When MgZn2O3 (alloy, P63mc) is measured, the band gap is 3.99 eV (film, optical transmission). With HSE06@PBE, we obtain for MgZn₂O₃ in #8 (Cm site ordering, fraction of unlike pairs = 44%) a computed band gap of 3.4 eV.
With SevenNet-0 (machine-learned potential), we obtain for corundum-type Tl₂O₃ a lowest optical phonon at the zone centre (negative if imaginary) of 66.51 cm⁻¹.
Calculations on Ge3Si3N8 in C2 (+2.4% uniaxial strain along [001]) with DFT-LDA (remark: doubtful) yield a hole mass (harmonic mean over directions) of 1.361 m_e.
Calculations on CsInClBr in #99 with HSE06@PBE yield a computed band gap of 3.4 eV.
Calculations on VNbO4 in Cmmm (+3% biaxial strain in the (001) plane) with GGA-PBEsol yield a volume of 11 Å³/atom.
With DFT-LDA, we obtain for RbKS₃ in #36 (uniaxial [001] strain of -1.5%) a volume of 25 Å³/atom.
With MEAM (force field), we obtain for rock salt TiN in #225 (under biaxial strain of +1.5% in the (001) plane) (remark: without LO-TO splitting) a highest zone-center phonon of 577 cm-1.
With Stillinger-Weber (force field), we obtain for Hg₂TeS in #115 (remark: without LO-TO splitting) a highest zone-center phonon of 332 cm-1.
Experimentally, unstrained AlN (P63mc) has a volume of 10.43 Å³/atom (diffraction). Calculations on zinc blende AlN (under biaxial strain of +1.6% in the (110) plane) with PBE+D3 yield a volume of 11 Å³/atom.
Calculations on Ba₂CeMoS₆ in #123 with LAK (remark: doubtful: it includes the strain energy of another functional's geometry) yield a formation energy of -1.7 eV/atom.
Calculations on niningerite (MgS) (under biaxial strain of +1.5% in the (111) plane) with PET-OMat-S (machine-learned potential) yield an energy relative to the unstrained cell of 3.913 meV/atom and a mean in-plane stress, positive in tension of 2.304 GPa.
With PET-MAD-S 1.6 (machine-learned potential), we obtain for Bi₂Se₃O₁₀ in #15 (under biaxial strain of -2.4% in the (001) plane) an energy relative to the unstrained cell of 3.876 meV/atom and a mean in-plane stress, positive in tension of -1.832 GPa.
Calculations on hcp Os (under biaxial strain of +3% in the (11-20) plane) with DFT-LDA yield a lowest optical phonon at the zone centre (negative if imaginary) of 149.8 cm⁻¹.
With Stillinger-Weber (force field), we obtain for Cd₆S₃SeTe₂ in #156 a shear modulus (Hill average) of 28.67 GPa, a Young's modulus (Hill average) of 72.50 GPa, an elastic constant C11 of 87.70 GPa, an elastic constant C12 of 32.24 GPa, an elastic constant C13 of 30.56 GPa and an elastic constant C33 of 99.95 GPa.
Calculations on CoMnAs₂ in #31 with GGA-PBEsol yield a density of states within about 0.2 eV of the Fermi level of 0.857 states/eV per atom, a spin polarisation near the Fermi level of -63.04 % and a largest spin moment on one atom of 1.515 μB.
Calculations on IrPtO₄ in #65 (uniaxial [100] strain of +2%) with DFT-LDA yield a density of states within about 0.2 eV of the Fermi level of 0.730 states/eV per atom.